{"compound": "cubic TaKO3", "system": "cesium-on-potassium substitution (Cs_K), 25% Cs doping", "method": "DD-r²SCANH", "calculated largest energy gap near the Fermi level [eV]": 3.911, "calculated energy gap between occupied and unoccupied states [eV]": 3.911, "lab value": "undoped TaKO3 (Pm-3m): band gap = 3.6 eV (powder, diffuse reflectance absorption spectroscopy)"}
{"compound": "K3HWOS4", "space_group": "No. 31", "system": "niobium-on-tungsten substitution (Nb_W), 1-in-4 replacement", "method": "CAM-B3LYP", "remark": "doubtful", "calculated largest energy gap near the Fermi level [eV]": 3.400}
{"compound": "AuLiP2", "space_group": "No. 12", "system": "cadmium-on-gold substitution (Cd_Au), 1-in-12 replacement", "method": "hybrid DFT (HSE06)", "calculated largest energy gap near the Fermi level [eV]": 0.631, "calculated energy gap between occupied and unoccupied states [eV]": 0.000}
{"compound": "GaInAsSb", "space_group": "No. 156", "method": "hybrid DFT (HSE06)", "calculated largest energy gap near the Fermi level [eV]": 0.393, "calculated energy gap between occupied and unoccupied states [eV]": 0.393}
{"compound": "chalcopyrite SnZnP2", "system": "titanium-on-zinc substitution (Ti_Zn), 1-in-8 replacement", "method": "DD-PBE0", "remark": "doubtful: the moment doesn't fit the electron count, so bands are partly filled on this k-mesh", "calculated largest energy gap near the Fermi level [eV]": 0.456, "calculated energy gap between occupied and unoccupied states [eV]": 0.000, "net μ_spin per cell [μB]": 1.516, "largest single-site spin moment (m_max) [μB]": 0.995, "lab value": "SnZnP2 (chalcopyrite, I-42d): band gap = 1.45 eV (300 K, direct, undoped)"}
{"compound": "α-WO3", "space_group": "No. 130", "method": "vdW-DF-C09", "calculated largest energy gap near the Fermi level [eV]": 1.041, "calculated energy gap between occupied and unoccupied states [eV]": 1.041, "lab value": "WO3 (P21/c): band gap = 2.7 eV"}
{"compound": "SrFrF3", "space_group": "No. 221", "method": "hybrid DFT (HSE06)", "calculated largest energy gap near the Fermi level [eV]": 8.037, "calculated energy gap between occupied and unoccupied states [eV]": 8.037}
{"compound": "P2WO8", "space_group": "No. 12", "method": "GW (G0W0 from r²SCAN)", "calculated largest energy gap near the Fermi level [eV]": 4.580, "calculated energy gap between occupied and unoccupied states [eV]": 4.580}
{"compound": "InY3O6", "space_group": "No. 148", "system": "lanthanum-on-yttrium substitution (La_Y), 1-in-12 replacement", "method": "r²SCAN+D3(BJ)", "calculated largest energy gap near the Fermi level [eV]": 4.197, "calculated energy gap between occupied and unoccupied states [eV]": 4.197, "lab value": "Y1.5In0.5O3 (alloy, Ia-3): band gap = 4.7 eV (film, UV-vis transmission)"}
{"compound": "2H-ScCuO2", "space_group": "P63/mmc", "method": "rVV10+SOC", "calculated largest energy gap near the Fermi level [eV]": 2.342, "calculated energy gap between occupied and unoccupied states [eV]": 2.342, "lab value": "ScCuO2 (phase not stated): band gap = 3.5 eV"}
{"compound": "arsenopyrite-type IrN2", "system": "antimony-on-iridium substitution (Sb_Ir), 1-in-16 replacement", "method": "hybrid DFT (HSE06)", "calculated largest energy gap near the Fermi level [eV]": 0.805, "calculated energy gap between occupied and unoccupied states [eV]": 0.805}
{"compound": "Na2ThF6", "space_group": "P321", "method": "r²SCANh", "calculated largest energy gap near the Fermi level [eV]": 8.608, "calculated energy gap between occupied and unoccupied states [eV]": 8.608}
{"compound": "InSc6N7", "space_group": "No. 148", "system": "neutral nitrogen vacancy (V_N) (next to 1 In and 5 Sc), 28 atoms per supercell", "method": "LMBJ", "calculated largest energy gap near the Fermi level [eV]": 0.987, "calculated energy gap between occupied and unoccupied states [eV]": 0.000}
{"compound": "Li2BiSbTe4", "space_group": "P2/m", "system": "Sn substituting for Sb, 1 in 4", "method": "DFT (r2SCAN)", "calculated largest energy gap near the Fermi level [eV]": 1.004, "calculated energy gap between occupied and unoccupied states [eV]": 0.000}
{"compound": "ZnMg3O4", "space_group": "No. 215", "method": "hybrid DFT (HSE06)", "calculated largest energy gap near the Fermi level [eV]": 4.452, "calculated energy gap between occupied and unoccupied states [eV]": 4.452}
{"compound": "Al4GaNAs4", "space_group": "No. 8", "method": "hybrid DFT (HSE06)", "calculated largest energy gap near the Fermi level [eV]": 1.272, "calculated energy gap between occupied and unoccupied states [eV]": 1.272}
{"compound": "SnGe6Si", "space_group": "Pm", "method": "hybrid DFT (HSE06)", "calculated largest energy gap near the Fermi level [eV]": 0.350, "calculated energy gap between occupied and unoccupied states [eV]": 0.350}
{"compound": "Al4CO4", "space_group": "No. 36", "system": "chlorine-on-carbon substitution (Cl_C), 1-in-4 replacement", "method": "hybrid DFT (HSE06)", "calculated largest energy gap near the Fermi level [eV]": 1.451, "calculated energy gap between occupied and unoccupied states [eV]": 1.364, "net μ_spin per cell [μB]": 1, "largest single-site spin moment (m_max) [μB]": 0.052}
{"compound": "Hg6CdSeTe6", "space_group": "No. 44", "system": "neutral selenium-on-mercury antisite (Se_Hg) (site 3 of 3), 28 atoms per supercell", "method": "HSEsol", "calculated largest energy gap near the Fermi level [eV]": 0.442, "calculated energy gap between occupied and unoccupied states [eV]": 0.442}
{"compound": "CuAg2PSe4", "space_group": "No. 82", "method": "PBEsol0", "calculated largest energy gap near the Fermi level [eV]": 2.003, "calculated energy gap between occupied and unoccupied states [eV]": 2.003}
{"compound": "M-type GdTaO4", "space_group": "C2/c", "system": "Sn substituting for Ta, 1 in 4", "method": "DFT (r2SCAN)", "calculated largest energy gap near the Fermi level [eV]": 4.241, "calculated energy gap between occupied and unoccupied states [eV]": 0.000}
{"compound": "Pb3O4", "space_group": "No. 135", "system": "aluminum-on-lead substitution (Al_Pb) (3-fold site), 1-in-12 replacement", "method": "hybrid DFT (HSE06)", "calculated largest energy gap near the Fermi level [eV]": 1.792, "calculated energy gap between occupied and unoccupied states [eV]": 0.000, "lab value": "undoped Pb3O4 (red lead, P42/mbc): band gap = 2.14 eV"}
{"compound": "CdCa2I6", "space_group": "No. 12", "method": "r²SCAN+rVV10", "calculated largest energy gap near the Fermi level [eV]": 2.885, "calculated energy gap between occupied and unoccupied states [eV]": 2.885}
{"compound": "zinc-blende CdS", "method": "vdW-DF2", "calculated largest energy gap near the Fermi level [eV]": 0.905, "calculated energy gap between occupied and unoccupied states [eV]": 0.905, "lab value": "band gap = 2.4 eV (sphalerite)"}